DFT results

Task: estimate the PBE0@PBE result for Hf₂ZrS₆ (R-3) (+1.5% (0001) biaxial strain).
Answer: calculated smallest direct gap 3.208 eV

Task: estimate the PBEsol result for rock salt NaCl (Fm-3m).
Answer: static permittivity 5.8
In the lab, NaCl (Fm-3m) shows a static permittivity of 5.9.

Task: estimate the PBE result for TlPbI₃ (Pm-3m).
Answer: elastic constant C44 1.87 GPa and Poisson's ratio (Hill average) 0.344

Task: estimate the PBE result for ReB2 (Pmmn).
Answer: density of states within about 0.2 eV of the Fermi level 0.287 states/eV per atom

Task: estimate the PBE result for a freestanding sheet of TaInPCl (+1.5% in-plane biaxial strain) (remark: doubtful).
Answer: work function 4.18 eV

Task: estimate the HSE06 result for BaPbTi₂O₆ (P4/mmm).
Answer: calculated smallest direct gap 3.199 eV

Task: estimate the GFN1-xTB (tight binding) result for B8N7P (Pm) (-0.8% uniaxial strain along [010]).
Answer: volume 6.6 Å³ per atom

Q: What does PBE give for L12 Ni₃Fe (+2.4% (001) biaxial strain)?
A: The density of states within about 0.2 eV of the Fermi level is 0.759 states/eV per atom, the mean Fermi velocity is 3.204 10⁵ m/s, the spin polarisation near the Fermi level is -60.12 %, the largest spin moment on one atom is 2.904 μB, the energy relative to the unstrained cell is 8.708 meV/atom and the mean in-plane stress, positive in tension is 5.205 GPa.
In the lab, unstrained Ni3Fe (Cu3Au type, Pm-3m) shows an ordered moment of 2.97 μB (for Fe, ordered, neutron diffraction).

Q: What does Stillinger-Weber (force field) give for HgZn₃Se₂Te₂ (Pmm2) (ε_[100] = +1.5%, uniaxial)?
A: The energy relative to the unstrained cell is 1.149 meV/atom and the uniaxial stress, positive in tension is 0.898 GPa.

Q: What does PBE+U give for CrNiFe₄O₈ (Imm2)?
A: The lattice constant a is 6.150 Å, the lattice constant b is 6.216 Å and the lattice constant c is 8.195 Å.

Q: What does PBE give for TiAg (Pm-3m)?
A: The calculated band gap is 0.00 eV.

Q: What does PBEsol give for a freestanding sheet of GeSnS₂Se₂ (uniaxial strain of +2.4% parallel to the shortest primitive vector)?
A: The mean electron mass is 0.40 electron masses.

Q: What does Tersoff (force field) give for 4H-SiC (P6₃mc) (starting from P63mc structure 2)?
A: The volume is 10.1 Å³ per atom.
In the lab, SiC (R3m) shows a volume of 10.35 Å³/atom (diffraction).

Task: estimate the PBEsol result for a freestanding sheet of PbSe (+2.4% in-plane biaxial strain) (remark: without LO-TO splitting).
Answer: top optical phonon 179 cm⁻¹

Q: What does LAK give for Heusler FeNi₂Si (remark: doubtful: it includes the strain energy of another functional's geometry)?
A: The energy of formation is -0.20 eV per atom.

Task: estimate the WC result for TiZr₂O₆ (Immm).
Answer: calculated smallest direct gap 1.765 eV